LDA gives In2O2Te [I4/mmm] (on the lattice of Bi2O2Te) a near-Fermi-level density of states (DOS, window half-width ≈ 0.2 eV) of 0.479 states/eV per atom.

In the lab, K3Bi (P63/mmc) shows a volume of 45.17 Å³/atom (diffraction). LDA gives hexagonal K3Bi [P63/mmc] a mean atomic volume of 41 Å3/atom.

PBEsol gives CsSrSb [P63/mmc] (remark: doubtful) a static relative permittivity of 22.

PET-OMat-S (machine-learned potential) gives Sc2Ga4AlInO12 [No. 5] (uniaxial strain ∥ [100]: -2%) a ΔE vs. the undeformed cell of 2.374 meV/atom and a uniaxial stress (tension positive) of -3.237 GPa.

PBEsol+DMFT predicts that Fe7InN2 [No. 225] ((001) in-plane biaxial strain of +1.5%) has a calculated bandgap energy of 0.0 eV.

mBEEF predicts that Rh2Pd3 [No. 166] (uniaxial strain ∥ [1-100]: +1.6%) has a near-Fermi-level density of states (DOS, window half-width ≈ 0.2 eV) of 1.543 states/eV per atom.

SCAN predicts that C4H12Cl2PtS2 [No. 14] (pressurized to 1 GPa) has a calculated bandgap energy of 3.0 eV.

HSE06 predicts that Ca4NiPd3Zn2 [C2] has a calculated bandgap energy of 0.0 eV.

PET-OMat-S (machine-learned potential) predicts that CrAg3Te4 [No. 46] has a K0 of 18 GPa.

In the lab, Mn3Sn (P63/mmc) shows an ordered moment of 3 μB (hexagonal, AB-stacked breathing kagome, for Mn, neutron diffraction). PBEsol+SOC gives hexagonal Mn3Sn [No. 194] a near-Fermi-level density of states (DOS, window half-width ≈ 0.2 eV) of 0.855 states/eV per atom, a maximum spin magnetic moment on a single atom of 3.201 Bohr magnetons and a largest absolute orbital contribution to an atom's magnetic moment of 0.010 Bohr magnetons.

WC gives SrPb3 [R-3m] a near-Fermi-level density of states (DOS, window half-width ≈ 0.4 eV) of 0.504 states/eV per atom.

In the lab, NiSi (Pnma) shows a band gap of 0 eV (a metal, no gap). HSE06 gives MnP-type NiSi [Pnma] a calculated bandgap energy of 0.0 eV.